According to DFT-PBE, the (100) facet of orthorhombic manganese mercury sulfide (Mn₂HgS₃) (space group Imm2) (film thickness 8.1 Å) has a surface energy of 0.36 J/m2.
According to PBE+D3(BJ), a monoclinic La₄S₅O(010) slab (space group Cm) (film thickness 8.6 Å) has a theoretical band gap of 2.32 eV.
According to DFT-PBE, the (110) facet of gallium phosphide (GaP) (film thickness 3.9 Å) has an electron affinity of 3.70 eV. Experiment gives it an electron affinity of 3.74 eV ((110) face, photoemission ionisation energy less the band gap).
At the DFT-PBE level, substitutional Ge on the Al site (Ge_Al) (next to 3 Al and 11 Li) in monoclinic Li-Al compound Li₅Al₄ (space group C2/m) (substitution level 1/32) shows a substitution energy of -0.30 eV.
At the PW91 level, orthorhombic sodium strontium cadmium antimonide (Na₂SrCdSb₂) (space group Pmc2₁) (remark: doubtful: it includes the strain energy of another functional's geometry) shows a formation energy of -0.63 eV/atom.
At the DFT-PBEsol level, the (112̄0) facet of hexagonal molybdenum chromium nitride (Mo₃CrN₄) (space group P6̄m2) (film thickness 4.2 Å) (remark: doubtful) shows a density of states within about 0.2 eV of the Fermi level of 0.467 states/eV per atom.
At the HSE06@PBE level, kieserite-type MgH₂SeO₅ shows a theoretical widest gap near the Fermi level of 5.746 eV and a theoretical gap between filled and empty levels of 5.746 eV.
According to WC, SnGeSi4O12 (space group C222) (remark: doubtful) has a hole mass (harmonic mean over directions) of 2.237 m_e.
At the PET-OMAD-S (machine-learned potential) level, the (110) surface of InGa2As3 (space group Cmc21) (8.0 Å film) shows a surface energy of 0.52 J/m2.
At the PBE0@PBE level, a neutral N vacancy (next to 1 B) in AlB2N3 (space group Cm) (30-atom cell) (remark: doubtful) shows a theoretical widest gap near the Fermi level of 1.973 eV.
At the DFT (LDA) level, the (101̄0) facet of indium nitride (InN) (film thickness 12.3 Å) shows an ionization energy of 5.34 eV.
According to DFT-r2SCAN, Ga substituting for Hg (site 1 of 4) in CdHg3Te4 (space group Pmm2) (8.33% Ga) has a lattice constant a of 4.625 Å, a lattice constant b of 18.81 Å, a lattice constant c of 6.512 Å, a mean distance from the doped site to its 4 nearest neighbours of 2.694 Å and a change in volume per atom of -0.097 %.
At the DFT-PBEsol level, monoclinic Ba-Sr-Hg-Bi compound Ba₃SrHg₂Bi₄ (space group Cm) shows a density of 7.662 g/cm³, a mean distance to the nearest neighbour of 3.144 Å, a lattice constant a of 16.04 Å, a lattice constant b of 7.215 Å, a lattice constant c of 7.279 Å and a β of the conventional cell of 116.6 °.
At the DFT-r2SCAN level, P substituting for C (next to 1 Hf and 3 Si) in HfSiC2 (space group P3m1) (1 in 18) shows a substitution energy of -0.74 eV.
According to DFT-PBEsol, the (112̄0) facet of rhombohedral copper silver bromide (CuAgBr₂) (space group R3m) (film thickness 8.1 Å) has an ionization energy of 5.49 eV.
According to WC, a substitutional Sn atom (Sn_Co) in cubic Co (space group Fm3̄m) (substitution level 1/27) (remark: doubtful) has a net spin moment of the cell of 41.18 μB.
According to HSE06@PBE, tetragonal indium aluminum phosphide (InAl₂P₃) (space group I4̄m2) has a theoretical smallest direct gap of 2.541 eV.
According to PET-OMAD-S (machine-learned potential), a neutral S-on-Se antisite in Ga4SeS3 (space group P3m1) (32-atom cell, from the pure elements) (remark: doubtful: it includes the strain energy of another functional's geometry) has a formation energy of -0.27 eV.
According to vdW-DF, the (010) facet of orthorhombic scandium niobium silicide (ScNbSi₂) (space group Pmn2₁) (film thickness 6.9 Å) (remark: doubtful) has a work function of 1.84 eV.
According to DFT-PBE, a hexagonal Co-Cu compound CoCu(112̄0) slab (space group P6̄m2) (film thickness 6.1 Å) (remark: doubtful: it includes the strain energy of another functional's geometry) has a surface energy of 2.36 J/m2.
According to DFT-PBEsol, triclinic SiGe₃N₄O₂ (space group P1) has an energy of mixing from Ge2N2O and Si2N2O in the Cmc21 structure of 1.444 meV/atom.
At the r2SCAN+D4 level, an alpha-CdP₂(010) slab (film thickness 11.0 Å) shows an electron affinity of 3.84 eV.
At the DFT-r2SCAN level, substitutional P on the O site (P_O) (site 3 of 3) in orthorhombic thallium vanadium oxide (TlVO₃) (space group Pbcm) (substitution level 1/24) (remark: doubtful: it includes the strain energy of another functional's geometry) shows a substitution energy of 4.93 eV.
According to DFT-PBE, Ag2CO3 (space group P21/m) has a volume of 13.6 Å³/atom. Experimentally, it has a volume of 12.57 Å³/atom (diffraction).
According to DFT (LDA), a neutral Na vacancy (next to 4 Al, 1 Ge, 4 Na and 4 Si) in Na2Al2SiGe (space group P4mm) (24-atom cell) has a density of states within about 0.4 eV of the Fermi level of 0.183 states/eV per atom.
At the DFT-PBEsol level, a sheet of Ga8Se5S3 (remark: doubtful) shows an ionization energy of 5.99 eV.
According to HSE06+D3(BJ), a neutral Se antisite on the S site (Se_S) (site 2 of 5) in monoclinic Hf₃ZrS₅Se₃ (space group Cm) (periodic cell with 24 atoms) has a theoretical widest gap near the Fermi level of 1.035 eV and a theoretical gap between filled and empty levels of 1.035 eV.
According to MACE-MPA-0 (machine-learned potential), Cd3SSe2 (space group Imm2) has a volume of 28.9 Å³/atom.
At the DFT-r2SCAN level, the (11-20) surface of InGaAs2 (space group P3m1) (6.2 Å film) shows a theoretical smallest direct gap of 1.226 eV. In the lab, bulk Ga0.5In0.5As (alloy, F-43m) shows a band gap of 0.75 eV.
At the DFT (LDA) level, tetragonal barium iridium oxide (Ba₂IrO₄) (space group I4/mmm) shows a volume of 14.5 Å³/atom.
According to DFT-PBE, the (112̄0) facet of rhombohedral lithium copper aluminum arsenide (Li₂CuAlAs₂) (space group R3m) (film thickness 4.1 Å) has an electron affinity of 2.42 eV.
According to DFT-r2SCAN, a rhombohedral Ag(112̄0) slab (space group R3̄m) (film thickness 5.7 Å) has a mean distance to the nearest neighbour of 2.789 Å, a distance between the film's outermost nuclei of 4.119 Å and a shortest distance between two atoms of 2.783 Å.